First-principles data

## LuInCl2Br4 (C2), fixed YLuCl2Br4 cell
B1WC results
theoretical E_g^dir: 3.944 eV

## Pb5SnZnSe7 (R3m), +2% uniaxial strain along [0001], other dimensions held
r2SCAN results
theoretical energy gap: 0.54 eV

## C5H8S3 (C2/c)
HSE06+D3 results
theoretical E_g^dir: 3.420 eV

## C6H14N8NiO2 (P2_1/c), under 4 GPa pressure
mTASK results
theoretical E_g^dir: 1.976 eV

## RuCo2GeSi2 (Amm2), +2% uniaxial strain along [001]
HSE06 results
theoretical energy gap: 0.00 eV

## BeCl2 (Ibam), fixed BeBr2 cell
LDA results
electron band mass: 0.36 mₑ

## UCuP2 (P4/nmm)
HISS results
total magnetic moment per atom: 0.51 Bohr magnetons per atom
experimental value: UCuP2 (I4/mmm): saturation moment per atom = 0.245 μB (single crystal, magnetisation)

## ScMnGa (P4/nmm)
PBEsol results
volume per atom: 16.5 Å³/atom

## Sn2As2Se5 (P-3m1)
HSE06+D3 results
theoretical energy gap: 0.32 eV

## Sc2CoNiZn2 (Pmna)
vdW-DF3-opt2 results
remark: doubtful: it includes the strain energy of another functional's geometry
configurational energy (Pmma ordering taken as zero): -0.771 meV atom⁻¹

## Li3VO4 (P2/c), -1% strain applied along the [010] axis
HSE06 results
theoretical energy gap: 3.75 eV
experimental value: unstrained Li3VO4 (Pmn21): optical gap = 3.87 eV (single crystal, UV-visible transmission edge)

## Cd4Zn2S3Te3 (Cm), +1% (001) biaxial strain
AM05 results
remark: doubtful: the gap is so narrow that the bands may be crossed or inverted
theoretical E_g^dir: 0.143 eV